Calculated properties

Cd₃S₂SnTe₂ [P4/mmm, No. 123] (pressurized to 2 GPa) was studied in r²SCAN+SOC, where its DOS within ~0.2 eV of EF equals 0.136 states/eV per atom.
CaHf₈O₂₄Sr₇ [Pm3̄m, No. 221] was studied in MACE-MPA-0 (machine-learned potential), where its enthalpy of formation equals -3.51 eV atom⁻¹.
Within GFN1-xTB (tight binding), B20 CoSi [P2₁3, No. 198] (biaxial ε∥ = -3%, (001) plane) is found to have a total energy per atom referenced to zero strain of 24.14 meV per atom and a mean in-plane stress (negative in compression) of -11.83 GPa.
Within LDA, 3R-MoS2 [R3m] is found to have an elastic stiffness c33 of 59.61 GPa, an elastic stiffness c44 of 27.00 GPa and a Poisson's ratio from the Hill-averaged bulk and shear moduli of 0.205. Experiment gives it a C33 of 48.3 GPa (extrapolated to the bulk, at room temperature, by Raman spectroscopy of interlayer modes, on thin flakes of 2 to 13 layers) and a C44 of 16.9 GPa (3-layer polytype, Raman interlayer shear modes).
Within PBE, Zn2SeS [P3m1] is found to have an atomic volume of 21.9 Å³/atom.
Within PBEsol, Te₂TiZr₆ [P6̄2m, No. 189] is found to have a D_calc of 7.390 g/cm^3, a mean distance to the closest neighbouring atom of 2.836 angstrom, a lattice constant a of 7.712 angstrom, a c lattice constant of 3.710 angstrom and a Ti-site bond length averaged over the 6 nearest neighbours of 2.668 angstrom.
Within PBEsol, InNbO₄ [Cmmm, No. 65] (pressurized to 15 GPa) is found to have a computed Eg of 2.23 eV.
Within PET-OMat-S (machine-learned potential), CGePb₂ [P6₃mc, No. 186] is found to have a GH of 13.89 GPa, a VRH Young's modulus of 37.85 GPa, an elastic stiffness c11 of 59.40 GPa, an elastic stiffness c12 of 36.20 GPa, an elastic stiffness c13 of 38.88 GPa and an elastic stiffness c33 of 69.02 GPa.
B₂CLuNi₂ [I4/mmm, No. 139] was studied in PBEsol, where its DOS within ~0.2 eV of EF equals 0.488 states/eV per atom, its unscreened plasma energy averaged over polarisation directions equals 4.688 eV, its Drude plasma frequency for light polarized in the basal plane equals 4.766 eV, its intraband plasma frequency ωp (E ∥ c) equals 4.528 eV, its orientation-averaged ρλ product equals 9.686 10⁻¹⁶ Ω m² and its basal-plane resistivity scaling figure of merit (ρ0λ) equals 9.542 10⁻¹⁶ Ω m². In experiments on it, the plasma energy is 4 eV (quoted from Bommeli et al. 1997) and the plasma energy is 3.3 eV (in the basal plane, at room temperature, by infrared reflectance, on a single crystal).
NiPtAl6 [P-6m2] was studied in PET-OMat-S (machine-learned potential), where its atomic volume equals 15.6 Å³/atom.
AgAs₂BaRh [I4̄m2, No. 119] (biaxial ε∥ = -3%, (001) plane) was studied in PBE, where its lattice constant a equals 4.297 angstrom, its c lattice constant equals 12.32 angstrom, its D_calc equals 7.272 g/cm^3, its mean distance to the closest neighbouring atom equals 2.745 angstrom, its shortest As–X distance (X in the first shell) equals 2.563 angstrom and its d_max from As to its first coordination shell equals 2.563 angstrom.
Within PET-OMat-S (machine-learned potential), ordered Ge₀.₉Sn₀.₁ [Imm2, No. 44] (remark: without LO-TO splitting) is found to have a top zone-centre optical mode of 270 cm⁻¹.
Ba4BiAs [Cmcm] was studied in PBE, where its enthalpy of formation equals -0.80 eV atom⁻¹.
A sheet of SnTe was studied in PBE, where its ionization potential equals 4.14 eV.
Within PBEsol, InO₄ScZn [R3m, No. 160] (in the InGaZnO₄ lattice) is found to have a CBM effective mass of 0.28 m_e.
HfO₄Sn [Cmmm, No. 65] (biaxially strained by +1% in the (001) plane, cell otherwise fixed) was studied in HSE06, where its computed Eg equals 3.94 eV.
Within PBE0@PBE, beta-quartz O₂Si (biaxially strained by +1% in the (0001) plane, cell otherwise fixed) is found to have a computed Eg of 8.12 eV. In the lab, unstrained O2Si (phase not stated) shows a band gap of 9.0 eV (300 K).
Bi₂CaMg₂ [P3̄m1, No. 164] was studied in WC, where its GH equals 24.49 GPa, its VRH Young's modulus equals 60.64 GPa, its elastic stiffness c11 equals 73.55 GPa, its elastic stiffness c12 equals 26.71 GPa and its elastic stiffness c13 equals 21.81 GPa.
Within PBE, Al₃Ga₃O₁₂W [R3, No. 146] (pressurized to 6 GPa) is found to have an atomic volume of 9.6 Å³/atom.
ZrMoCl4 [P2/m] (on the lattice of VMoCl4) was studied in rev-vdW-DF2, where its DOS within ~0.2 eV of EF equals 0.314 states/eV per atom.
Hf₂KLaSe₆ [P4/mmm, No. 123] was studied in MACE-MPA-0 (machine-learned potential), where its GH equals 23.69 GPa, its VRH Young's modulus equals 62.57 GPa, its elastic stiffness c11 equals 103.5 GPa, its elastic stiffness c12 equals 31.35 GPa, its elastic stiffness c13 equals 34.11 GPa and its elastic stiffness c33 equals 118.3 GPa.
Within SevenNet-0 (machine-learned potential), LuO₆Sc₂Y [P4/mmm, No. 123] is found to have an enthalpy of formation of -3.03 eV atom⁻¹.
ordered Sn₀.₁₂₅Si₀.₈₇₅ [Pm, No. 6] was studied in LDA, where its bulk elastic modulus equals 87 GPa.
AgAlSSe [R3m] (+1.5% biaxial strain in the (0001) plane) was studied in PET-OMAD-S+D3(BJ) (machine-learned potential), where its softest optical mode frequency at q = 0 (negative if unstable) equals 47.53 cm⁻¹.
Within BLYP, wurtzite AlN [P6₃mc, No. 186] is found to have a computed Eg of 4.21 eV. Experimentally, it has a band gap of 6.2 eV (2H, direct).
PbFCl-type BrFSr (+1.8% [001]/[110] shear strain) was studied in PBEsol, where its harmonic average of the effective mass of holes over crystal directions equals 1.117 m_e, its total energy per atom referenced to zero strain equals 0.602 meV per atom and its τ_shear equals 0.505 GPa.
BaMnO₃ [P6₃mc, No. 186] (biaxial ε∥ = +1.5%, (0001) plane) was studied in SCAN, where its total magnetic moment per atom equals 0.60 μB per atom.
Within PBE, α-AlNaO₂ (+1% strain applied along the [11̄00] axis) is found to have a CBM effective mass of 0.38 m_e.
Within PBEsol, Hf₃Si₄W [Pmm2, No. 25] (remark: doubtful: it includes the strain energy of another functional's geometry) is found to have an enthalpy of formation of -0.36 eV atom⁻¹.
NSiWZr [R3m, No. 160] was studied in PET-OMat-S (machine-learned potential), where its GH equals 18.28 GPa, its VRH Young's modulus equals 52.92 GPa, its elastic stiffness c11 equals 179.9 GPa, its elastic stiffness c12 equals 145.5 GPa, its elastic stiffness c13 equals 170.5 GPa and its elastic stiffness c33 equals 224.2 GPa.
Within PBE+D3(BJ), Ga2TeSe [P-6m2] (at 2 GPa) is found to have a relative change in volume ΔV/V0 of -5.594 %.
Within PBEsol, Ti2CoNiSi2 [Amm2] (-1.5% biaxial strain in the (010) plane) is found to have a DOS within ~0.4 eV of EF of 0.718 states/eV per atom, a total energy per atom referenced to zero strain of 6.424 meV per atom and a mean in-plane stress (negative in compression) of -5.528 GPa.